orthorhombic YCrO3: calculated and measured properties

Density. Calculations give 5.73 g/cm³ with r²SCAN+U, 5.8 g/cm³ with r²SCAN+rVV10, 5.66 g/cm³ with DFT (PBE), 5.75 g/cm³ with DFT (r2SCAN), 5.59 g/cm³ with PBE+U, 5.78 g/cm³ with hybrid DFT (HSE06) and 5.77 g/cm³ with r²SCAN+U+rVV10. In the lab it is 5.746 g/cm³ (perovskite, from unit-cell volume) and 5780 kg/m³, or 5.78 g/cm³.

Static dielectric constant. Calculations give 16.1 with r²SCAN, with HSE06's ε∞, 15.9 with r²SCAN+U, with HSE06's ε∞ and 15.9 with r²SCAN+U and HSE06. Measurements give 21.7 (polycrystal, impedance spectroscopy).

Néel temperature. Calculations give 71 K with r²SCAN+U. Measurements give 141 K (orthorhombic distorted perovskite, with weak ferromagnetism), 140.6 K and 142 K (orthorhombic).

Bulk modulus. Calculations give 189 GPa with DFT (PBE), 211 GPa with r²SCAN+U+rVV10, 207 GPa with r²SCAN+U, 213 GPa with r²SCAN+rVV10 and 208 GPa with DFT (r2SCAN). In the lab it is 208.4 GPa and 208 GPa (GdFeO3-type perovskite, isothermal, from high-pressure compression).